{"formula": "fluorite CdF2", "sg": "Fm-3m", "case": "at 12 GPa", "xc": "PBEsol", "calculated band gap [eV]": 3.2, "lab value": "CdF2 (Fm-3m) at ambient pressure: band gap = 8.0 eV (approximate value)"}
{"formula": "YScGaN3", "sg": "P3m1", "case": "-1.5% biaxial strain in the (0001) plane", "xc": "PBE", "calculated band gap [eV]": 0.8}
{"formula": "H12CuSnN2O6", "sg": "P-1", "case": "+3% biaxial strain in the (100) plane, other dimensions held", "xc": "PBEsol+D3(BJ)", "calculated band gap [eV]": 0.8}
{"formula": "MoNbS4", "sg": "P-6m2", "xc": "r2SCAN", "calculated band gap [eV]": 0.0}
{"formula": "ZrVTa2Si2", "sg": "Amm2", "case": "at 6 GPa", "xc": "r2SCAN", "calculated band gap [eV]": 0.0}
{"formula": "rock-salt LiCl", "sg": "Fm-3m", "xc": "PBE0", "calculated band gap [eV]": 8.4, "lab value": "band gap = 9.4 eV (rock salt, mostly low-temperature values)"}
{"formula": "1T-HfS2", "sg": "P-3m1", "xc": "PBE+D3(BJ)", "calculated band gap [eV]": 0.9, "lab value": "band gap = 2.0 eV (1T layered)"}
{"formula": "Pb2TiSnO6", "sg": "P4mm", "xc": "HSE03", "calculated band gap [eV]": 2.7}
{"formula": "InGa5P6", "sg": "P3m1", "xc": "PBE0@PBE", "calculated band gap [eV]": 2.4}
{"formula": "CdZn4O5", "sg": "I-4m2", "case": "on the lattice of MgZn4O5", "xc": "AM05", "calculated band gap [eV]": 0.6}
{"formula": "Cu4OS", "sg": "P-43m", "xc": "GW (G0W0 from LDA)", "calculated band gap [eV]": 1.7}
{"formula": "Ga2AsCl", "sg": "Pmn21", "case": "+2% biaxial strain in the (001) plane", "xc": "GW (G0W0 from PBE)", "calculated band gap [eV]": 1.3}